Simulation summary

According to r²SCAN, Ru₆Al₅Si in Cmmm has a volume of 13.1 Å³ per atom.
At the r²SCAN level, Ti₂SbS in R3m shows a volume of 17.8 Å³ per atom.
According to r²SCAN, FePt5Cu4 in P4/mmm has a volume of 13.6 Å³ per atom.
According to r²SCAN, ScNiIn₂ in I4/mmm has a volume of 18.9 Å³ per atom.
According to r2SCAN+rVV10, Fr₂RbBr₃ in P3̄m1 has a volume of 46.5 Å³ per atom.
According to r²SCAN, Pr₂Be₂SiO₇ melilite has a volume of 11.5 Å³ per atom.
At the r²SCAN level, Tl₂PdF₄ in C2/m shows a volume of 19.0 Å³ per atom.
According to r2SCAN+rVV10, LaBi₃ in I4/mmm has a volume of 31.1 Å³ per atom.
According to r²SCAN, MoNi₉Zn₂ in P4/mmm has a volume of 11.2 Å³ per atom.
At the r²SCAN level, WPd₄ in I4/m shows a volume of 14.8 Å³ per atom.
According to r2SCAN+rVV10, TiV₂Te₆ in C2/m has a volume of 26.3 Å³ per atom.
According to r²SCAN, SrPt₃Zn₂ in P6/mmm has a volume of 18.1 Å³ per atom.
At the r²SCAN level, Y₈IrCu₂ in C2/m shows a volume of 25.9 Å³ per atom.
According to r²SCAN, Mg12InGa6 in R-3 has a volume of 20.0 Å³ per atom.
At the r²SCAN level, Cr₃Rh₄Ge in I4/mmm shows a volume of 13.6 Å³ per atom.
According to r²SCAN, Mg₄Ag₅Bi in P4/mmm has a volume of 19.3 Å³ per atom.
According to r2SCAN+U, LiMo2O4 in C2/c has a volume of 11.9 Å³ per atom.
At the r²SCAN level, ScPd₇Ga₂ in I4/mmm shows a volume of 16.1 Å³ per atom.
At the r²SCAN level, Na₄Sc₃SbSe₈ in R3̄m shows a volume of 23.7 Å³ per atom.
At the r²SCAN level, Ti₄NbFe₅ in P4/mmm shows a volume of 13.1 Å³ per atom.
At the r²SCAN level, LaPd₂Al₄Si in P4/nmm shows a volume of 18.5 Å³ per atom.
According to r²SCAN, Co7Sn8 in P2/m has a volume of 17.1 Å³ per atom.
At the r²SCAN level, NaSrVS₄ in P2₁/m shows a volume of 24.1 Å³ per atom.
At the r²SCAN level, TiNi₄Pt in F4̄3m shows a volume of 12.0 Å³ per atom.
At the r²SCAN level, RhPdCuGe in F4̄3m shows a volume of 13.4 Å³ per atom.
At the r²SCAN level, RbLu₂CuSeS₃ in Cmcm shows a volume of 23.1 Å³ per atom.
At the r²SCAN level, SrMgRh in I4/mmm shows a volume of 24.3 Å³ per atom.
In the lab, C10H12Br2CuN4O2 (P-1) shows a volume of 10.84 Å³/atom (123 K, diffraction). At the r2SCAN+rVV10 level, C₁₀H₁₂Br₂CuN₄O₂ in P1̄ shows a volume of 10.4 Å³ per atom.
According to r²SCAN, Mg₂CrPd₅ in Pbam has a volume of 15.2 Å³ per atom.
According to r²SCAN, Cu₃Au₄In in I4/mmm has a volume of 15.7 Å³ per atom.
According to r²SCAN, Mg4IrPtGe2 in P-6m2 has a volume of 17.4 Å³ per atom.
According to r2SCAN+rVV10, Y₈Sn₃AsTe₄ in R3̄m has a volume of 29.1 Å³ per atom.